First-principles data

| compound | space group | case | functional | remark | result | observed |
|---|---|---|---|---|---|---|
| PtPd2Cu | Cmmm | - | GGA-PBEsol | without LO-TO splitting | highest Γ-point phonon frequency 253 cm-1 | - |
| PtTeBr2 | P21/m | - | r²SCAN+rVV10 | - | frequency of the lowest Γ-point optical mode (negative values denote imaginary frequencies) 34.68 cm-1 | - |
| kesterite-type Ag$_2$ZnGeSe$_4$ | - | - | PET-OMAD-S (machine-learned potential) | - | ΔH$_f$ -0.3 eV per atom | - |
| stannite-type CuMn2InSe4 | I-42m | -2.25% biaxial strain in the (001) plane | GGA-PBEsol | - | frequency of the lowest Γ-point optical mode (negative values denote imaginary frequencies) 52.22 cm-1 | - |
| β-Ga$_2$Se$_3$ | Cc, monoclinic | +4.5% biaxial strain in (010), no Poisson relaxation | DD-RSH-CAM | - | calculated minimum direct band gap 2.204 eV | unstrained Ga2Se3 (β, Cc): band gap = 1.98 eV (300 K, electrical) |
| Fr$_2$AuCl$_5$ | P4/mmm, tetragonal | - | AM05 | doubtful: it relaxed to a cell whose proportions differ from the given one's by over 8% | calculated minimum direct band gap 0.147 eV | - |
| Be$_4$SO$_3$ | Amm2, orthorhombic | - | GGA-PBEsol | - | ε(0) 9 | - |
| SrPtGa$_3$ | I4mm, tetragonal | under 5 GPa | r²SCAN | - | volume per atom 19 A^3/atom | - |
| purple gold (AuAl$_2$) | - | -1.5% biaxial strain in (111), no Poisson relaxation | r²SCAN-L | - | DOS within ~0.2 eV of E$_F$ 0.303 states/eV per atom; average electron speed at the Fermi level 10.66 10⁵ m/s; strain energy 6.844 meV/atom; half-trace of the in-plane stress tensor (compression negative) -3.963 GPa | - |
| Na$_2$SrSnCl$_6$ | R3, rhombohedral | - | r²SCAN+rVV10 | - | volume per atom 27 A^3/atom | - |
| HfGa$_2$ | P6/mmm, hexagonal | - | HISS | - | volume per atom 17 A^3/atom | HfGa2 (I41/amd): volume = 17.36 Å³/atom (diffraction) |
| YSeO$_3$F | P2$_1$/m, monoclinic | under uniaxial strain of +1.5% in the [100] direction | HSE | - | calculated minimum direct band gap 5.608 eV | - |